DFT results

DFT-LDA predicts that orthorhombic C3H20N4S10 (space group Fmm2) has a conduction-band effective mass of 1.12 m₀.

LAK predicts that tetragonal Ti4N5 (space group I4/m) (applied [110]–[001] shear of +5.4%) has a density of electronic states g(E) within roughly 0.2 eV on either side of the Fermi level of 0.231 states/eV per atom.

N12 gives trigonal CoSb2O6 (space group P-31m) a net spin moment of 0.33 μB/atom.

HSE gives tetragonal CaTiO3 (space group P4/mbm) an absorption edge at α = 10 μm⁻¹ of 4.192 eV, an optical reflectivity at a wavelength of 589 nm of 14.31 %, a n at 589 nm of 2.217, an extinction coefficient k at 589 nm of 0.000, a n at 193 nm of 2.217 and an extinction coefficient k at 193 nm of 1.608. As measured, CaTiO3 (perovskite, Pnma) has a refractive index of 2.34 (natural mineral).

SevenNet-0 (machine-learned potential) gives monoclinic Mo2Ru7Co3 (space group Pm) a lowest optical phonon frequency at Γ (imaginary shown as negative) of -40.37 cm⁻¹.

TASK gives monoclinic CoPtBr6 (space group C2/m) (ferromagnetic order) a maximum local spin moment of 2.632 μ_B.

r²SCAN predicts that monoclinic Co5Ni7 (space group C2/m) has a net spin moment of 1.16 μB/atom.

TASK gives monoclinic ordered PbS0.4Se0.4Te0.2 (space group C2/m) (-2.25% uniaxial strain parallel to [010]) a calculated minimum direct energy gap of 1.145 eV.

GGA-PBEsol predicts that monoclinic CuInW2S8 (space group C2/c) has a conduction-band effective mass of 0.43 m₀.

r²SCAN gives orthorhombic YCoSi2 (space group Cmcm) (lattice parameters set to LaCoSi2 values) a density of electronic states g(E) within roughly 0.2 eV on either side of the Fermi level of 0.480 states/eV per atom.

r2SCAN+rVV10 gives trigonal HfNbS4 (space group P-3m1) a density of electronic states g(E) within roughly 0.4 eV on either side of the Fermi level of 0.341 states/eV per atom.

HSE gives RhPdO2 (space group R-3m) (-1.6% uniaxial strain along [0001]) a calculated VBM–CBM gap of 0.00 eV. In experiments on unstrained RhPdO2 (R-3m), the band gap is 0 eV (metallic, no gap).

PET-OMAD-S (machine-learned potential) gives Au3Ni4In2 (space group C2/m) (+2% biaxial strain in the (001) plane) a strain-induced change in total energy of 7.711 meV atom⁻¹ and a mean biaxial stress (tension positive) of 4.160 GPa.

WC gives triclinic Sn2Te3 (space group P1) a calculated minimum direct energy gap of 0.561 eV.

SevenNet-l3i5 (machine-learned potential) gives Ca6Al2O (space group Fm-3m) (on the lattice of Ca6In2O) a compression modulus of 26 GPa.

PBEsol+SOC gives NiRhPdGa (space group F-43m) a density of electronic states g(E) within roughly 0.2 eV on either side of the Fermi level of 1.144 states/eV per atom, a maximum local spin moment of 0.525 μ_B and a maximum absolute site-resolved orbital moment m_orb of 0.072 μ_B.